Simulation summary

We ran DFT (r2SCAN) on LiBeSb (space group P4/nmm) and found that its cell volume per atom is 18.1 Å³ per atom. In experiments on LiBeSb (P63mc), the volume is 16.78 Å³/atom (diffraction).
When GaB4As5 (space group Imm2) is calculated with DFT (r2SCAN), the cell volume per atom is 15.3 Å³ per atom.
When Y6SbTe3S2 (space group C2/m) is calculated with DFT (r2SCAN), the cell volume per atom is 26.6 Å³ per atom.
We ran DFT (PBEsol) on RhPtAg (space group P2/m) and found that its cell volume per atom is 14.9 Å³ per atom.
We ran HSEsol on TaTi3Mo2Pt2 (space group I4mm) and found that its cell volume per atom is 15.4 Å³ per atom.
When Hf6AlInP2 (space group Amm2) is calculated with DFT (PBEsol), the cell volume per atom is 19.8 Å³ per atom.
We ran hybrid DFT (HSE06) on Hf2Ni2SiGe3 (space group Pm) and found that its cell volume per atom is 15.3 Å³ per atom.
When KNa2GaH6 (space group Fm-3m) is calculated with DFT (r2SCAN), the cell volume per atom is 14.2 Å³ per atom.